Calculated properties

When the (010) face of orthorhombic ordered NbAs0.5P0.5 (space group No. 44) (5.1 Å film) is calculated with LDA, the surface energy per unit area is 2.92 J/m2.

When orthorhombic Lu2ScTaO7 (space group No. 40) is calculated with r2SCAN, the m_e* is 1.24 m_e.

We ran PBE on a sheet of CrBr3 (space group R-3) (2 layers) and found that its EA is 4.68 eV.

When the (11-20) face of rhombohedral Y4AgHg2In (space group No. 166) (10.3 Å film) is calculated with r2SCAN+rVV10 (remark: doubtful: it includes the strain energy of another functional's geometry), the surface energy per unit area is 1.17 J/m2.

When a Pb substitutional on Al in tetragonal AlP (space group No. 119) (under -2% of biaxial strain in the (001) plane, 1 in 16) is calculated with PBEsol (remark: doubtful: the moment doesn't fit the electron count, so bands are partly filled on this k-mesh), the net spin magnetisation per cell is 0.778 μ_B and the largest local magnetic moment (spin contribution) is 0.083 μ_B.

We ran PBE on the (100) face of tetragonal Na6PbO5 (space group No. 107) (7.8 Å film) and found that its surface energy per unit area is 0.78 J/m2.

When a (100) slab of ordered PtGe0.5Si0.5 (about 8 Å thick ({110} on the underlying tetragonal axes), with Pd for the outermost Ge) is calculated with PW91, the E_vac − E_F is 5.01 eV.

We ran CHGNet 0.3.0 (machine-learned potential) on rhombohedral VF3 (space group No. 167) and found that its atomic volume is 13.7 Å3/atom. Experiment gives it a volume of 12.95 Å³/atom (diffraction).

When the (110) face of cubic PtS2 (space group No. 205) (10.3 Å film) is calculated with PBEsol, the ⟨d_NN⟩ is 2.294 Å, the slab thickness between the outermost nuclei is 10.01 Å and the minimum atomic pair distance r_min is 2.114 Å.

When a free-standing 2D crystal of PbFCl-type CaHBr (2 layers) is calculated with PBE+D3, the ionization energy is 6.87 eV.

When neutral antisite Ta on the Al sublattice (next to 8 Al, 1 Nb and 3 Ta) in monoclinic ordered Ta0.5Nb0.5Al3 (space group No. 12) (24-atom cell, from the pure elements) is calculated with PBE, the defect formation energy is 1.64 eV.

We ran PBEsol on the (0001) face of low quartz (SiO2) (7.3 Å film) and found that its EA is 4.96 eV. Experiment gives SiO2 (amorphous) an electron affinity of 0.9 eV (300 K, approximate).

We ran MACE-MPA-0 (machine-learned potential) on a neutral Zr vacancy (site 4 of 4) in HfZr7N8 (space group C2/m) (32-atom cell, from the pure elements) and found that its defect formation energy is 2.69 eV.

When the (11-20) surface of L11 NiCu (space group R-3m) (6.2 Å film) is calculated with RPBE (remark: doubtful), the net magnetization is 0.20 μB per atom.

We ran vdW-DF-cx on the (001) face of tetragonal TiTa2N3 (space group No. 139) (19.5 Å film) and found that its calculated bandgap energy is 0.00 eV.

We ran PBE on AlGa3Sb4 (space group P-43m) and found that its lattice constant a is 6.219 Å.